ordered In0.75Ga0.25N (P3m1) by r2SCAN (remark: doubtful: the gap is so narrow that the bands may be inverted) → m_e* 0.04 m_e
tetragonal BaTiO3, uniaxial [001] strain of +0.5% by vdW-DF-cx → m_e* 0.59 m_e [experiment: BaTiO3 (P4mm): electron mass 6.5 m_e (n-type)]
hcp Au (P63/mmc), -1.6% biaxial strain in the (11-20) plane by r2SCAN → density of electronic states g(E) within roughly 0.2 eV on either side of the Fermi level 0.300 states/eV per atom, mean Fermi speed 12.89 10⁵ m/s
Sn2Pb3Si3 (tin lead silicide) (R3m), biaxially strained by +1% in the (0001) plane by PBE → density of electronic states g(E) within roughly 0.2 eV on either side of the Fermi level 0.143 states/eV per atom, E_strain 1.755 meV per atom, ⟨σ_∥⟩ (tension positive) 0.831 GPa
ordered Ga0.8Al0.2As (Imm2), uniaxial [100] strain of -2.25% by SevenNet-0 (machine-learned potential) → E_strain 2.874 meV per atom, applied uniaxial stress (σ > 0 for tension) -1.719 GPa
ordered Sn0.25Si0.25Ge0.5 (R3m), uniaxial [0001] strain of +1.6% by PET-MAD-S 1.6 (machine-learned potential) → E_strain 2.111 meV per atom, applied uniaxial stress (σ > 0 for tension) 1.688 GPa
Fe4O3F5 (Amm2), uniaxial [010] strain of -2.25% by r2SCAN (remark: doubtful) → density of electronic states g(E) within roughly 0.4 eV on either side of the Fermi level 0.300 states/eV per atom, DOS spin polarization near E_F 12.86 %
CaMnFeP2 (calcium manganese iron phosphide) (I-4m2), under biaxial strain of +2% in the (001) plane, other dimensions fixed by PBE → density of electronic states g(E) within roughly 0.2 eV on either side of the Fermi level 0.821 states/eV per atom, E_strain 10.87 meV per atom, ⟨σ_∥⟩ (tension positive) 5.848 GPa
TiMoSi4 (titanium molybdenum silicide) (F222), uniaxial [001] strain of +3% by PBE → longest Ti–neighbour distance in the first coordination sphere 3.226 Å, average lateral strain -0.885 %
Co4N (Pm-3m) by PW91 → total magnetic moment per atom 1.24 μB/atom
InSbSe3, nanosheet by PBEsol → in-plane ⟨Y_2D⟩ 58.10 N/m
SnTe (tin telluride) (Cmcm) by LDA (remark: doubtful: it includes the strain energy of another functional's geometry) → enthalpy of formation -0.23 eV per atom [experiment: SnTe (NaCl structure (B1), Fm-3m): formation enthalpy -61.2 kJ/mol, or -0.317 eV/atom (298 K)]
YScGa2N4 (yttrium scandium gallium nitride) (R3m) by PBEsol → a 3.173 Å, c 30.48 Å, density ρ 6.172 g cm⁻³, average nearest-neighbor distance 2.206 Å
intermetallic PtCu (P3m1), biaxially strained by +1.5% in the (0001) plane by MEAM (force field) → volume per atom 13.9 Å3/atom
intermetallic Ga4Sn3Pb (I-42m) by MACE-MPA-0 (machine-learned potential) → enthalpy of formation 0.08 eV per atom
ε-Ag3Sn, biaxially strained by +3% in the (010) plane by PBE → density of electronic states g(E) within roughly 0.2 eV on either side of the Fermi level 0.287 states/eV per atom, ⟨σ_∥⟩ (tension positive) 3.537 GPa
GaTe (gallium telluride), nanosheet, +1% in-plane biaxial strain by PBE → valence band maximum below the vacuum level 5.02 eV
InSbSeTe2, sheet, on the lattice of BiSbSeTe2 by revTPSS → calculated minimum direct energy gap 0.709 eV
ordered Sn0.125Si0.375Ge0.5 (P-43m) by PET-OMat-S (machine-learned potential) → incompressibility 63 GPa
Ti3Mo5CN7 (Cm) by revTPSS → density of electronic states g(E) within roughly 0.4 eV on either side of the Fermi level 0.390 states/eV per atom
HfSn2Te3S2Se, nanosheet, +0.5% in-plane biaxial strain by PBE → WF 5.49 eV
VNbC2 (vanadium niobium carbide) (R-3m) by PBE → density of electronic states g(E) within roughly 0.4 eV on either side of the Fermi level 0.455 states/eV per atom
Au4PbGeP4 (Amm2), biaxially strained by +2.25% in the (010) plane by PBE → longest P–neighbour distance in the first coordination sphere 2.415 Å, (010) out-of-plane strain -1.454 %
KNa3MnO4 (potassium sodium manganese oxide) (P-1) by PBE+U → largest local spin magnetic moment μ_spin 3.110 μ_B
HgZnSn2O6 (mercury zinc tin oxide) (R3), biaxially strained by +1.2% in the (0001) plane by TASK → m_e* 0.20 m_e
Hf2ZrTi2N5 (hafnium zirconium titanium nitride) (Imm2) by PBEsol → longest Hf–neighbour distance in the first coordination sphere 2.235 Å
Al2O3 (aluminum oxide) (R-3) by B3LYP → calculated minimum direct energy gap 8.130 eV [experiment: Al2O3 (R-3c): band gap 9.0 eV]
CaCdZn2O4 (calcium cadmium zinc oxide) (Amm2) by PBEsol+SOC → directionally averaged hole effective mass (harmonic mean) 0.665 m_e
intermetallic PdAuAgIn (F-43m), under biaxial strain of +1.5% in the (111) plane, other dimensions fixed by LDA → density of electronic states g(E) within roughly 0.2 eV on either side of the Fermi level 0.324 states/eV per atom, mean Fermi speed 11.49 10⁵ m/s, E_strain 8.125 meV per atom, ⟨σ_∥⟩ (tension positive) 5.017 GPa
intermetallic Be12Ni (I4/mmm) by r2SCAN (remark: without LO-TO splitting) → highest-frequency Γ mode without LO–TO splitting 896 cm-1
YPbPI2 (P-6m2), pressure: 4 GPa by PET-OMAD-S+D3(BJ) (machine-learned potential) → wavenumber of the lowest-lying optical phonon at the Brillouin zone centre (negative if imaginary) -172.3 cm-1
calcite-type GaBO3 (R-3c), under biaxial strain of +2.4% in the (0001) plane, other dimensions fixed by r2SCAN → E_strain 17.70 meV per atom, ⟨σ_∥⟩ (tension positive) 13.39 GPa